DFT results

ordered LaSe₀.₇₅S₀.₂₅ (Pm3̄m, cubic) by r2SCAN+D3(BJ)-ATM → cell volume per atom 27.4 Å^3/atom
ordered In₀.₈Al₀.₂P₀.₈Sb₀.₂ (Imm2, orthorhombic) by PBEsol → cell volume per atom 25.9 Å^3/atom
ordered Mg₀.₇₅Zn₀.₂₅Se₀.₆₂₅S₀.₁₂₅Te₀.₂₅ (Fmm2, orthorhombic) by PBEsol → cell volume per atom 26.2 Å^3/atom
CsAlTe2 (I4/mcm) by PBEsol → cell volume per atom 35.5 Å^3/atom
Pb5S2I6 (C2/m) by rVV10 → cell volume per atom 36.8 Å^3/atom [lab value: volume 35.26 Å³/atom (diffraction)]
Cd₄ZrSc₃Bi₄ (I4̄2m, tetragonal) by BEEF-vdW → cell volume per atom 27.3 Å^3/atom
RbSb (P2₁2₁2₁, orthorhombic) by r2SCAN+rVV10 → cell volume per atom 41.9 Å^3/atom [lab value: volume 42.17 Å³/atom (diffraction)]
ordered Al₀.₇₅In₀.₂₅N (Pm3̄m, cubic) by HSE06 → cell volume per atom 9.5 Å^3/atom
Ca₃AuSn₃Ge₂ (P6̄2m, hexagonal) by r2SCAN → cell volume per atom 24.7 Å^3/atom
BaEuTi2O5 (I4mm) by PBEsol → cell volume per atom 13.2 Å^3/atom
CsRbK₄Br₆ (C2/m, monoclinic) by PET-MAD-S 1.6 (machine-learned potential) → cell volume per atom 38.9 Å^3/atom
Cs₃K₃TeS₂Se₃ (R3, rhombohedral) by SevenNet-0 (machine-learned potential) → cell volume per atom 40.4 Å^3/atom
Hf2TiVTa4Ge4 (Amm2) by BEEF-vdW → cell volume per atom 17.8 Å^3/atom
Ca2YZn3 (P4/mmm) by r2SCAN → cell volume per atom 23.7 Å^3/atom
Ti3Cu2Ga (P4/mmm) by r2SCAN → cell volume per atom 14.5 Å^3/atom
ScAgP2Se6 (P-31c) by r2SCAN+D3(BJ)-ATM → cell volume per atom 24.5 Å^3/atom